r²SCAN predicts that GdZn2Ge2 (space group I4/mmm) has a magnetization M of 1.42 μB/atom. LDA predicts that Mg₂TiVIr₂Zn₂ (space group #31) (2 + 2 superlattice) has a mean atomic volume of 14.1 Å³ per atom. BEEF-vdW predicts that TaIr₂Co (space group #40) (remark: doubtful: it includes the strain energy of another functional's geometry) has an enthalpy of formation of -0.49 eV atom⁻¹. GGA-PBEsol predicts that NaLiTiCrSe₄ (space group #3) (2 + 2 superlattice) (remark: doubtful: it includes the strain energy of another functional's geometry) has an enthalpy of formation of -1.03 eV atom⁻¹. MACE-MPA-0 (machine-learned potential) gives WV₂Re₂Al (space group #6) (2 + 2 superlattice) a K0 of 251 GPa. GGA-PBEsol gives Y₂Pt₂NiPdIn₂ (space group #156) (2 + 2 superlattice) a mean atomic volume of 19.1 Å³ per atom. HSE06 predicts that Ba₄Hg₃Ga (space group #25) has a mean atomic volume of 38.2 Å³ per atom. GGA-PBEsol gives HfFeIr₂Co₂Al₂ (space group #115) an average DOS within approximately ±0.4 eV of the Fermi level of 0.721 states/eV per atom, a degree of spin polarisation around EF of -37.68 % and a largest local magnetic moment (spin contribution) of 2.926 μ_B. r2SCAN+D3(BJ) gives 3R-TaS₂ (space group #160) a mean atomic volume of 19.4 Å³ per atom. Measurements on TaS2 (Fmm2) find a volume of 35.06 Å³/atom (diffraction). r²SCAN gives BaZnSbF (space group #129) a density ρ of 5.897 g/cm^3, an average nearest-neighbor distance of 2.705 Å, a lattice parameter a of 4.447 Å, a cell parameter along the c axis of 9.780 Å and an average distance from Ba to its 4 nearest neighbors of 2.659 Å. Measurements on it find a = 4.436 Å (295 K, powder XRD). HSE06 gives MgHgCd2Se4 (space group I-4) (1 + 1 superlattice) a directional harmonic mean hole mass ⟨1/mh*⟩⁻¹ of 0.295 m_0. HSE06 predicts that TiCo2P2 (space group P-3m1) (remark: doubtful: it includes the strain energy of another functional's geometry) has an enthalpy of formation of -0.66 eV atom⁻¹. MACE-MPA-0 (machine-learned potential) gives Ta₂Zn₃Pt₃ (space group #26) (2 + 2 superlattice) an enthalpy of formation of -0.30 eV atom⁻¹. GGA-PBEsol gives BiInO₃ (space group #194) an average electron effective mass of 0.42 m_0. GGA-PBEsol predicts that ordered Hf₀.₅Zr₀.₅In₃ (space group #129) (2 + 2 superlattice) has an enthalpy of formation of -0.24 eV atom⁻¹. HSE06 gives TiPdNiAl (space group #216) an average DOS within approximately ±0.4 eV of the Fermi level of 0.555 states/eV per atom.